formula & space group & system & method & remark & calculated direct band gap [eV] & experiment \\
\hline
AsClGaLi & I212121, orthorhombic & (010) biaxial strain, ε = -2% & DFT-PBEsol & - & 1.053 & - \\
Li2ZrWO6 (lithium zirconium tungsten oxide) & R3, rhombohedral & - & HSE06@PBE & - & 5.085 & - \\
GeN4Si2 & R3m, rhombohedral & - & HSE06@PBE & - & 3.970 & - \\
Sc2Si2O7 (scandium disilicate) & C2/m, monoclinic & same cell size and shape as Er2Si2O7 & DFT-HSE06 & - & 5.973 & - \\
SnSi3O8 & C2 & - & PBE+D3 & - & 3.595 & - \\
CdZnS2 (cadmium zinc sulfide) & P3m1, trigonal & - & HSEsol & - & 2.343 & - \\
rocksalt rubidium chloride & Fm-3m, cubic & (001) biaxial strain, ε = +1.5% & DFT-HSE06 & - & 6.168 & unstrained RbCl (NaCl type, Fm-3m): band gap 8.2 eV \\
AuAlSe2 (gold aluminum selenide) & Pmn21, orthorhombic & - & r2SCAN+D3(BJ) & - & 0.636 & - \\
Pb2STe & P4/mmm, tetragonal & - & DFT-PBE & doubtful: the gap is so narrow that the bands may be crossed or inverted & 0.018 & - \\
HgLiO4P & Pnma, orthorhombic & - & DFT-r2SCAN & - & 2.087 & - \\
ScAlN2 & P4/mmm & on the lattice of ScGaN2 & PW91 & - & 0.832 & - \\
zincblende zinc selenide & - & (001)-plane biaxial strain: -4.5%, cell clamped out of plane & DFT (LDA) & - & 1.188 & unstrained ZnSe (F-43m): band gap 2.8 eV (bulk) \\
CdSSeZn & P3m1, trigonal & (11-20)-plane biaxial strain: +3%, cell clamped out of plane & HSE06@PBE & - & 1.357 & Cd0.5Zn0.5S0.5Se0.5 (wurtzite, P63mc): band gap 2.45 eV (film, 300 K, optical transmission) \\
Al7As4P3 & C2, monoclinic & - & RPBE & - & 1.813 & - \\
MgZnO2 (magnesium zinc oxide) & I41/amd, tetragonal & -0.5% [100] uniaxial strain & GLLB-SC & - & 4.860 & MgZnO2 (alloy, P63mc): band gap 4.5 eV (film) \\
CePdSn intermetallic & F-43m, cubic & - & DFT (LDA) & - & 0.200 & - \\
C2SiTi & P3m1, trigonal & - & GLLB-SC & - & 2.278 & - \\
Na2TaNbO6 (sodium tantalum niobium oxide) & Pm, monoclinic & - & DFT-PBEsol & - & 2.277 & - \\
cubic lanthanum aluminate & - & -0.8% [111] uniaxial strain & GW (G0W0@PBE) & - & 4.909 & unstrained LaAlO3 (R-3c): band gap 5.6 eV (single crystal, optical measurement) \\
TiHfO4 (titanium hafnium oxide) & F-43m, cubic & (001)-plane biaxial strain: +1%, cell clamped out of plane & DFT (LDA) & - & 3.965 & - \\
WMoTe4 & - & sheet, -1% biaxial strain in its plane & PBE0@PBE & - & 2.415 & - \\
Hf5N8Si & I-4, tetragonal & pressurized to 8 GPa & HSE06@PBE & - & 2.622 & - \\
InAlN2 (indium aluminum nitride) & P-4m2, tetragonal & - & DFT-PBEsol & - & 0.983 & Al0.5In0.5N (alloy, wurtzite, P63mc): optical gap 2.56 eV (film, sputtered on sapphire, degenerate n-type 10^20-10^21 cm-3, Burstein-Moss shifted) \\
Bi2GeTe4 & - & 2D sheet, ε_biax = +0.8% in plane & revPBE & - & 0.642 & - \\
In2GaAlO6 (indium gallium aluminum oxide) & R3, rhombohedral & - & DFT-PBE & - & 2.411 & - \\
CuAlTi2O6 (copper aluminum titanium oxide) & R3, rhombohedral & -1% [1-100] uniaxial strain & DFT-HSE06 & - & 2.202 & - \\
GeIn2O7Si & Cm, monoclinic & - & DFT-r2SCAN & - & 3.257 & - \\
CuYS2 & I-42d & - & DFT-PBEsol & - & 1.557 & - \\
AlBN3Sc & P3m1, trigonal & - & DFT-HSE06 & - & 3.445 & - \\
CsRbMg2F6 (cesium rubidium magnesium fluoride) & P-6m2, hexagonal & - & HSE06@PBE & - & 8.554 & - \\
Li7BiO6 (lithium bismuth oxide) & R3, rhombohedral & - & DFT-HSE06 & - & 3.748 & - \\
HfSiO4 & I41md & on the lattice of HfTiO4 & DFT-HSE06 & - & 4.440 & - \\